Ag2NiPdO4 (P2/m) by r2SCAN+U => density ρ 7.41 g/cm3, electronic DOS g(EF) 0.022 per eV per atom
orthorhombic AuSi2 (#61) by Meep, on r2SCAN => ER of the wire-grid polarizer (WGP) at 365 nm 38.8 dB, pass-axis transmittance of the wire grid at 365 nm 68 %
trigonal Fe2RuS6 (#147) by r2SCAN+rVV10 => theoretical energy gap 0.8 eV
monoclinic PbV2O6 (#12) by r2SCANh => heat of formation -2.3 eV per atom [measured: PbV2O6 (Pnma): formation enthalpy = -1842 kJ/mol (room-temperature solution calorimetry)]
trigonal La3RhAu5In3 (#156) by r2SCAN, for the best-conducting or the mean polarisation (remark: above a zero of ε1 at 2.74 eV that is too damped to count) => lowest plasmon excitation energy (polarization-averaged or polarized along the best-conducting direction) 11.39 eV
orthorhombic Hf2B3 (#63) by r2SCAN+rVV10 => theoretical energy gap 0.0 eV
orthorhombic LiAgIn2Te4 (#17) by DFT-r2SCAN => BTE-calculated LTC along the a axis at 300 K using r2SCAN 1.96 W m⁻¹ K⁻¹, b-axis κl at T = 300 K obtained by solving the BTE with the r²SCAN functional 2.15 W m⁻¹ K⁻¹, lattice thermal conductivity κL in the c direction at 300 K from the phonon BTE with the r2SCAN functional 2.27 W m⁻¹ K⁻¹, Λ at κ_cum/κL = 0.5 (r2SCAN phonon BTE, 300 K) 126.4 nm, r2SCAN-BTE orientationally averaged lattice thermal conductivity at 300 K in the isotopically pure limit 2.14 W m⁻¹ K⁻¹, 4-phonon to total scattering rate ratio τ_4ph⁻¹/τ_tot⁻¹ for heat-carrying modes at 300 K (r2SCAN) 25 %
monoclinic Li3ScTi4Co2Ni3Ge5 (#5), temperature: 600, doping: 21 by r2SCAN's bands with HSE06's correction to the gap (with spin-orbit coupling) => theoretical Eg with SOC (negative values indicate band overlap) 1.15 eV
trigonal BiPtSbO6 (#149) by r2SCAN+rVV10 with the gap of HSE06, with independent particles => imaginary part of the film's refractive index at 193 nm 1.28, film refractive index at 193 nm 2.68
tetragonal CsCuO (#142), temperature: 300 by r2SCAN+U => κph ∥ c (300 K, BTE, r2SCAN with Hubbard U) 0.61 W m⁻¹ K⁻¹
Cu2ZnI4 (I-42m) by r2SCAN+rVV10 => bulk modulus 27 GPa
hexagonal Li2Ag (#191), (10-11)-oriented surface by DFT-PBEsol => surface energy per unit area 0.7 J m⁻²
orthorhombic Sc3Ni3Si (#63) by DFT-r2SCAN => elastic shear modulus 40 GPa, modulus of elasticity in tension 108 GPa
monoclinic Si3B11 (#8), spin-orbit: if heavy by isotropic Eliashberg theory in r2SCAN => isotropic Eliashberg Tc 5.2 K
rhombohedral NaCuS (#160) by HSE06+D3 => heat of formation -0.7 eV per atom
1T-HfSe2 by DFT-HSE06 => theoretical energy gap 0.9 eV [measured: band gap = 1.1 eV]
orthorhombic YTe2S (#63) by r2SCAN+rVV10 => bulk modulus 51 GPa
cubic LiTl2FeF6 (#225) by DFT-r2SCAN (remark: the magnetic order is undecided) => net magnetization 0.5 Bohr magnetons per atom
tetragonal Ru2ZrSb (#139) by DFT-r2SCAN => atomic volume 17 Å³ per atom
BeGeP2 (Pna21) by DFT-r2SCAN => heat of formation -0.3 eV per atom
tetragonal TaMo8Fe (#83), (100)-oriented surface by DFT-r2SCAN => work function φ 4.1 eV
cubic PtSiS (#198), temperature: 300 by DFT-HSE06 => component of the lattice thermal conductivity tensor along c at 300 K (DFT-HSE06, BTE) 46.90 W m⁻¹ K⁻¹
hexagonal Ti4AlC3 (#194), (0001)-oriented surface by DFT-r2SCAN => surface energy per unit area 2.1 J m⁻²
orthorhombic CsBi (#19) by r2SCAN+rVV10 => net magnetization 0.0 Bohr magnetons per atom